Simulation summary

crystal; symmetry; system; functional; remark; result; experiment
CoZnTe2; #160; +3% uniaxial strain along [1-100], other dimensions held; GGA-PBEsol; -; "density of states within about 0.2 eV of the Fermi level 0.677 states/eV per atom; mean Fermi velocity 3.296 10⁵ m/s; spin polarisation near the Fermi level -13.47 %; largest spin moment on one atom 1.401 μB; energy relative to the unstrained cell 5.020 meV/atom; uniaxial stress, positive in tension 2.405 GPa"; -
PbCNi3; #221; on the lattice of MgCNi3; GGA-PBE; -; magnetic moment 0.00 μB/atom; -
WMo2; P-3m1; +0.5% biaxial strain in the (0001) plane; r²SCAN; -; "lattice constant a 4.494 Å; lattice constant c 2.726 Å; density 13.09 g/cm³; mean distance to the nearest neighbour 2.726 Å; shortest distance from W to its first shell of neighbours 2.726 Å; longest distance from W to its first shell of neighbours 2.751 Å"; -
Tl2Al2SO3; #166; -; GGA-PBE; -; formation energy -1.72 eV/atom; -
PbAl; #166; -; GGA-PBE; doubtful: the k-mesh, or the interpolation on it, may be too coarse; "density of states within about 0.2 eV of the Fermi level 0.473 states/eV per atom; mean Fermi velocity 12.41 10⁵ m/s"; -
GaB2N3; Imm2; +1.6% biaxial strain in the (001) plane; GW (G0W0 from PBEsol); -; calculated band gap 4.35 eV; -
Ni3Al4; #12; +0.5% uniaxial strain along [001]; GGA-PBE; -; volume 14.5 Å³/atom; -
beta-Si3N4; P63/m; -; PBE0@PBE; -; calculated band gap 6.43 eV; Si3N4 (c (cubic), Fd-3m): band gap 4.8 eV
Na2MgHg; #194; -; DFT-LDA; -; volume 24.6 Å³/atom; -
Mn3Fe3C; #227; -; GGA-PBE; -; volume 10.8 Å³/atom; -
HfZr2NbO8; #25; -; WC; doubtful: the average over energy may be far from the value at the Fermi level itself, and can even change the other way; density of states within about 0.4 eV of the Fermi level 0.257 states/eV per atom; -
CsCl-type TiRu; -; -; revTPSS; -; "density of states within about 0.2 eV of the Fermi level 0.245 states/eV per atom; mean Fermi velocity 7.330 10⁵ m/s"; -
HfZrNi2Al2; #38; -1% biaxial strain in the (001) plane; PET-OMat-S (machine-learned potential); -; "energy relative to the unstrained cell 2.140 meV/atom; mean in-plane stress, positive in tension -2.241 GPa"; -
ZrSnS4; #10; -; PBE+D3(BJ); -; volume 22.3 Å³/atom; -
Zr5CN4; R-3m; -; DFT-LDA; -; formation energy -1.95 eV/atom; -
CaZn2Sb2; #164; -; PET-OMat-S (machine-learned potential); -; volume 26.2 Å³/atom; volume 25.50 Å³/atom (diffraction)
K2AgAlCl6; #225; +1.6% biaxial strain in the (001) plane, other dimensions held; PET-MAD-S 1.6+D3(BJ) (machine-learned potential); -; "energy relative to the unstrained cell 3.034 meV/atom; mean in-plane stress, positive in tension 1.155 GPa"; -
Pb2Cd2SnTe5; #160; -; PET-OMat-S (machine-learned potential); -; volume 32.2 Å³/atom; -
SrCaHfPbO6; F-43m; -; GGA-PBEsol; -; formation energy -2.52 eV/atom; -
FeCoSi; #164; -; GGA-PBE; -; largest spin moment on one atom 2.695 μB; -
EuZn2Sb2; #164; at 6 GPa; GGA-PBE; -; "lattice constant a 4.427 Å; lattice constant c 7.087 Å; density 7.266 g/cm³; mean distance to the nearest neighbour 2.747 Å; mean distance from the Zn site to its 4 nearest neighbours 2.667 Å"; EuZn2Sb2 (trigonal, P-3m1) at ambient pressure: a = 4.487, c = 7.612 Å (single crystal, single-crystal X-ray diffraction)
SC16 aluminum arsenide; -; -; GGA-PBEsol; -; bulk modulus 72 GPa; AlAs (zincblende, F-43m): bulk modulus 74 GPa
wurtzite GaN; P63mc; +1.2% biaxial strain in the (0001) plane; Stillinger-Weber (force field); -; lowest optical phonon at the zone centre (negative if imaginary) 171.2 cm⁻¹; -
InGaAlP3; #156; -0.75% uniaxial strain along [1-100]; GFN1-xTB (tight binding); without LO-TO splitting; highest zone-center phonon 389 cm-1; -